DFT results

InAlO3 (R3c) (+2% biaxial strain in the (0001) plane, other dimensions held) was studied in LDA, where its elastic strain energy equals 13.21 meV per atom and its mean in-plane stress (negative in compression) equals 10.16 GPa.

CdZnSSe (P3m1) was studied in GW (G0W0@PBE), where its computed electronic band gap equals 1.44 eV. Experiment gives Cd0.5Zn0.5S0.5Se0.5 (wurtzite, P63mc) a band gap of 2.43 eV (film, 300 K, optical transmission).

Within MACE-MPA-0 (machine-learned potential), Sn2GeSiO8 (P2/m) (-2% biaxial strain in the (001) plane) is found to have a volume per atom of 10.5 Å³/atom.

Within SevenNet-l3i5 (machine-learned potential), Y2Sc5GaN8 (P4/mmm) (+2% biaxial strain in the (001) plane, other dimensions held) (remark: without LO-TO splitting) is found to have a maximum zone-center phonon frequency (no LO-TO splitting) of 636 cm⁻¹.

Eu2NiGa3 (P63/mmc) was studied in PBE+U, where its volume per atom equals 20.7 Å³/atom.

Within MACE-MPA-0 (machine-learned potential), diamond cubic Si (Fd-3m) is found to have an incompressibility of 86 GPa. In experiments on Si (Fd-3m), the bulk modulus is 98.8 GPa (300 K).

RbNaH2 (P4/mmm) was studied in PBE, where its average electron effective mass equals 0.49 m0.

Cr2MnB2 (P4/mbm) was studied in MACE-MPA-0 (machine-learned potential) (remark: not the ground state), where its frequency of the lowest Γ-point optical mode (negative values denote imaginary frequencies) equals 161.6 cm⁻¹.

ScBi2AlO6 (R3) (+2% biaxial strain in the (0001) plane) was studied in SevenNet-l3i5 (machine-learned potential), where its elastic strain energy equals 9.209 meV per atom and its mean in-plane stress (negative in compression) equals 5.596 GPa.

HfZr2N3 (P-3m1) was studied in LDA, where its near-Fermi-level density of states (DOS, window half-width ≈ 0.2 eV) equals 0.301 states/eV per atom.

CaNiGeH (P4/nmm) (-0.5% biaxial strain in the (100) plane) was studied in PBEsol, where its near-Fermi-level density of states (DOS, window half-width ≈ 0.2 eV) equals 0.356 states/eV per atom, its elastic strain energy equals 0.369 meV per atom and its mean in-plane stress (negative in compression) equals -0.633 GPa.

ordered Sn0.5Ge0.5O2 (P21/c) (-0.75% biaxial strain in the (100) plane) was studied in PBE, where its unit-cell edge length a equals 5.557 Å, its unit-cell edge length b equals 4.658 Å, its unit-cell parameter c equals 5.514 Å, its theoretical density equals 6.413 g cm⁻³, its mean nearest-neighbour (NN) spacing equals 1.935 Å and its shortest Ge–X distance (X in the first shell) equals 1.891 Å.

Within MACE-MPA-0 (machine-learned potential), CoCu (P63/mmc) is found to have a volume per atom of 11.5 Å³/atom.

Within PBEsol, ReSSe (P63mc) (at 4 GPa) is found to have a near-Fermi-level density of states (DOS, window half-width ≈ 0.2 eV) of 0.702 states/eV per atom.

Within LDA, CoRh (C2/m) is found to have a near-Fermi-level density of states (DOS, window half-width ≈ 0.2 eV) of 1.758 states/eV per atom, a Fermi velocity averaged over the Fermi surface of 2.573 10⁵ m/s, a DOS spin polarization near E_F of 0.47 % and a highest spin moment of any atom of 1.506 μB.

AlSc4N5 (R-3m) was studied in PET-OMAD-S (machine-learned potential), where its frequency of the lowest Γ-point optical mode (negative values denote imaginary frequencies) equals 126.3 cm⁻¹.

Within PBEsol, NbW (Cmmm) (on the lattice of VW) is found to have a near-Fermi-level density of states (DOS, window half-width ≈ 0.2 eV) of 0.471 states/eV per atom and a Fermi velocity averaged over the Fermi surface of 9.684 10⁵ m/s.

Within PBE, Cs4GaNbBr12 (R-3m) is found to have a formation enthalpy of -1.40 eV atom⁻¹.

LiCaP (P-62m) (-1% biaxial strain in the (0001) plane) was studied in PBEsol, where its average electron effective mass equals 0.35 m0.

Within PBE, CsCdF2I (Pmmm) is found to have a volume per atom of 27.7 Å³/atom.

Within LDA, AgCl (F-43m) is found to have an incompressibility of 49 GPa. Experimentally, AgCl (Fm-3m) has a bulk modulus of 44.1 GPa.

ScB5P6 (Amm2) was studied in optB88-vdW (remark: doubtful: it includes the strain energy of another functional's geometry), where its formation enthalpy equals 0.12 eV atom⁻¹.

Within PW91, NaLiNb2O6 (R3) (+1.5% biaxial strain in the (0001) plane, other dimensions held) (remark: doubtful) is found to have a directionally averaged hole effective mass (harmonic mean) of 2.688 m0.

SrVSb2 (I4/mmm) was studied in PBEsol, where its magnetic moment equals 0.00 Bohr magnetons per atom.

Within PBEsol, Cs2NaCoF6 (Fm-3m) (-1.5% uniaxial strain along [111]) (remark: doubtful: the average over energy may be far from the value at the Fermi level itself, and can even change the other way) is found to have a near-Fermi-level density of states (DOS, window half-width ≈ 0.2 eV) of 0.746 states/eV per atom.

A two-dimensional (2D) nanosheet of SnCdSSe (on the lattice of SnGeSSe) was studied in HSEsol, where its computed electronic band gap equals 0.00 eV.

Within GLLB-SC, KBiTi2O6 (Fm-3m) (at 6 GPa) is found to have an average electron effective mass of 0.37 m0.

Within SCAN, GaBP2 (P3m1) is found to have a formation enthalpy of -0.17 eV atom⁻¹.

IrAl2 (P4/mmm) was studied in PBE, where its near-Fermi-level density of states (DOS, window half-width ≈ 0.2 eV) equals 0.322 states/eV per atom and its Fermi velocity averaged over the Fermi surface equals 8.477 10⁵ m/s.

K2TeCl6 (Fm-3m) (on the lattice of Tl2TeCl6) was studied in LDA, where its mean nearest-neighbour (NN) spacing equals 2.710 Å and its avg. NN distance at the K site (12 neighbors) equals 3.433 Å.

Within PBEsol, ordered PtSi0.25Sn0.75 (Pm) is found to have a volume per atom of 18.2 Å³/atom.

PbGe5C2 (P3m1) was studied in vdW-DF, where its volume per atom equals 21.1 Å³/atom.